TaNbO5 (Cmcm, No. 63), at 2 GPa by DFT-PBE => volume 19 Å³/atom
BaSrFeH6 (F-43m, No. 216) by GW (G0W0@PBE) => theoretical band gap 2.1 eV
CoIr3Si4 (Pm, No. 6) by MACE-MPA-0 (machine-learned potential) => lowest optical phonon at the zone centre (negative if imaginary) 81.43 cm⁻¹
Pb2SnSe3 (P-3m1, No. 164), at 4 GPa by MACE-MPA-0 (machine-learned potential) => volume 27 Å³/atom
TaGa3 (I4/mmm, No. 139), at 9 GPa by PW91 => theoretical band gap 0.0 eV
GaSe (P-6m2, No. 187) by PBE+D3(BJ) => elastic constant C33 34.49 GPa, elastic constant C44 10.61 GPa; vs measured: C33 = 34 GPa (295 K, ultrasound), C44 = 9 GPa (295 K, ultrasound)
TiCrCo2Sb2 (R3m), +1.5% uniaxial strain along [11-20], other dimensions held by DFT-PBEsol => net magnetic moment 0.3 μB/atom
MnFeCo3Pt3 (P4mm, No. 99) by DFT-PBE => formation energy -0.1 eV/atom
Sr2HfCrO6 (P4/mmm, No. 123) by PET-OMat-S (machine-learned potential) => shear modulus (Hill average) 92.46 GPa, Young's modulus (Hill average) 231.9 GPa, elastic constant C11 272.1 GPa, elastic constant C12 111.6 GPa, elastic constant C13 78.78 GPa, elastic constant C33 334.1 GPa
TaNb2CN2 (P3m1, No. 156), +0.5% equibiaxial strain in (0001) by DFT-PBEsol => theoretical band gap 0.0 eV
VSnSe4 (P-3m1, No. 164) by DFT (LDA) => net magnetic moment 0.2 μB/atom
KZn2 (Fd-3m) by DFT-PBEsol (remark: doubtful) => density of states within about 0.2 eV of the Fermi level 0.527 states/eV per atom
BaSrHfTiO6 (Pmmm, No. 47) by SevenNet-l3i5 (machine-learned potential) => formation energy -3.2 eV/atom
TiSi2O6 (C2, No. 5), uniaxial strain ε = -2.4% along [010] by DFT-PBE => volume 15 Å³/atom
MgPt3O6 (Cmmm, No. 65) by vdW-DF => theoretical smallest direct gap 0.198 eV
CdCuSn2O6 (R3, No. 146) by DFT-PBEsol => density 6.995 g/cm³, mean distance to the nearest neighbour 2.074 Å, lattice constant a 5.410 Å, lattice constant c 14.31 Å, mean distance from the Cu site to its 6 nearest neighbours 2.131 Å
PtMoSi (P-62m), at 3 GPa by DFT-r2SCAN => density of states within about 0.2 eV of the Fermi level 0.545 states/eV per atom
Ga2Al3P5 (I-4m2, No. 119) by DFT-PBE => volume 21 Å³/atom
K2S3 (Cmc21) by PBE+D4 => theoretical band gap 1.2 eV
HfV3N4 (P4/mmm, No. 123) by DFT-PBEsol => volume 9 Å³/atom
Si7C4Ge3 (Cm), +1.5% uniaxial strain along [001] by DFT-PBE => longest distance from Si to its first shell of neighbours 2.032 Å, mean transverse strain -0.509 %
YBr (P-3m1, No. 164), fixed YI cell by rVV10 => elastic constant C44 1.25 GPa
Ba2Cu2PSb (P-6m2, No. 187), (0001) in-plane biaxial strain of +2%, no out-of-plane cell relaxation by DFT-PBEsol => mean distance to the nearest neighbour 2.833 Å, shortest distance from Ba to its first shell of neighbours 3.379 Å, longest distance from Ba to its first shell of neighbours 3.571 Å
TiTaSe4 (Cmmm, No. 65) by DFT-r2SCAN => density of states within about 0.2 eV of the Fermi level 0.504 states/eV per atom
TaNb3Co12 (Pmm2, No. 25), uniaxial strain ε = -1.2% along [010] by DFT-PBEsol => volume 12 Å³/atom
Sc2InAlN4 (Cm, No. 8) by DFT-PBE => formation energy -1.1 eV/atom
NdIr3B2 (P6/mmm, No. 191) by DFT-PBEsol => density 15.45 g/cm³, mean distance to the nearest neighbour 2.302 Å, lattice constant a 5.627 Å, lattice constant c 2.909 Å, mean distance from the Nd site to its 20 nearest neighbours 3.166 Å
Hf3Sn3N8 (R-3m, No. 166), -1% equibiaxial strain in (11-20) by PET-MAD-S 1.6 (machine-learned potential) => energy relative to the unstrained cell 3.346 meV/atom, mean in-plane stress, positive in tension -4.152 GPa
SnSiO4 (Cmmm, No. 65), +1% [001] uniaxial strain, lateral dimensions fixed by PET-OMat-S (machine-learned potential) => energy relative to the unstrained cell 1.434 meV/atom, uniaxial stress, positive in tension 4.395 GPa
β-tridymite SiO2, +0.8% equibiaxial strain in (10-10) by DFT-PBE => theoretical band gap 5.2 eV; vs measured: unstrained SiO2 (amorphous, fused silica): band gap = 9.0 eV (298 K)
Ge2P2Te, freestanding sheet, under an in-plane biaxial strain of -1.2% by DFT-PBEsol => density of states within about 0.2 eV of the Fermi level 0.352 states/eV per atom, energy relative to the unstrained cell 3.722 meV/atom, mean in-plane stress, positive in tension -2.186 N/m
K2OsCl4Br2 (Imm2), at 1.5 GPa by DFT-PBEsol => volume 25 Å³/atom